Simulation summary

| compound | space group | system | method | theoretical bandgap energy [eV] | experiment |
|---|---|---|---|---|---|
| Hf2PZnZr | Cmc2_1 | - | HSE06 hybrid DFT | 0.00 | - |
| BrF3RbSb | P-1 | (010) surface plane, 13.6 Å thick layer | r2SCAN meta-GGA | 4.27 | - |
| F6GeK2Mn | R-3 | - | HSE06 hybrid DFT | 4.06 | - |
| thallium hexafluorogermanate (Tl2GeF6) | Fm-3m | (110) surface plane, 6.0 Å thick layer | WC | 4.99 | - |
| gallium orthotantalate (GaTaO4) | I4_1md | - | r2SCAN+D3(BJ)-ATM | 2.94 | GaTaO4 (P2/c): band gap = 4.61 eV (powder, diffuse reflectance) |
| Cu3Na3P2Se8 | P1 | - | HSEsol | 1.99 | - |
| Cl2HgO2Pb2 | C2/m | - | HSE06 hybrid DFT | 3.51 | - |
| KMnTe2 | I-4m2 | - | DFT-LDA | 0.00 | - |
| Ga4SSb2Sn | Fmm2 | - | PBE0 | 0.61 | - |
| Ac4Se2TeSH4 | C2/m | - | HSE06 hybrid DFT | 3.04 | - |
| AlBa2Zn | R3m | (11-20) surface plane, 4.5 Å thick layer | BEEF-vdW | 0.00 | - |
| GeO8SrV2 | C2/m | (100) surface plane, 4.2 Å thick layer | r2SCAN meta-GGA | 1.27 | - |
| Cl2CuLi4N | Immm | (100) surface plane, 7.2 Å thick layer | r2SCAN+D3(BJ) | 0.69 | - |
| Au4HfSc | - | (010) film, approximately 9 Å in thickness, {100}-oriented with respect to the parent tetragonal axes | r2SCAN meta-GGA | 0.00 | - |
| HfGa2-type Al2Ti | - | (001) surface plane, 18.1 Å thick layer | DFT (PBEsol) | 0.00 | - |
| PtSSnTe3 | P1 | - | rev-vdW-DF2 | 0.00 | - |
| CrIr4 | I4/m | - | MS1 | 0.00 | - |
| ScHfAg | - | (001) film, about 12 Å thick ({001} on the underlying tetragonal axes), with Y for the outermost Sc | r2SCAN meta-GGA | 0.00 | - |
| L12 Mn3Sb | - | - | LDA+SOC | 0.00 | - |
| Ag2Al2Ba | P4/nmm | (100) surface plane, 6.9 Å thick layer | r2SCAN+SOC | 0.00 | - |
| Rh3Sn | I4/mmm | (100) surface, 4.0 Å film | SCAN+rVV10 | 0.00 | - |
| InNTi3 | C2/m | (100) surface plane, 4.4 Å thick layer | HSE06 hybrid DFT | 0.00 | - |
| Cu4P2Sc | R-3m | (11-20) surface plane, 9.8 Å thick layer | DFT (PBEsol) | 0.00 | - |
| AlFeMnNb | F-43m | (110) surface plane, 4.2 Å thick layer | DFT (PBEsol) | 0.00 | - |
| FeCoPt4Ni2 | I4/mmm | - | HSE12s | 0.00 | - |
| IrNdSi3 | I4mm | (100) surface plane, 6.3 Å thick layer | DFT (PBEsol) | 0.00 | - |
| chalcopyrite CuGaSe2 | I-42d | - | r2SCAN meta-GGA | 0.56 | band gap = 1.7 eV (chalcopyrite, direct) |
| Al2CuMgPd2Y3 | Amm2 | (010) surface plane, 18.5 Å thick layer | rMS-RPBEl | 0.00 | - |
| AsS5Sc3Y3 | Cm | - | r2SCAN+SOC | 0.00 | - |
| La3Fe2N3P2 | I4/mmm | (100) surface, 3.8 Å film | HSE06 hybrid DFT | 0.00 | - |
| SrS3 | Aea2 | - | HSE06 hybrid DFT | 2.13 | - |
| AgAu2BaGa | I-4m2 | (100) surface plane, 6.7 Å thick layer | HSE06 hybrid DFT | 0.00 | - |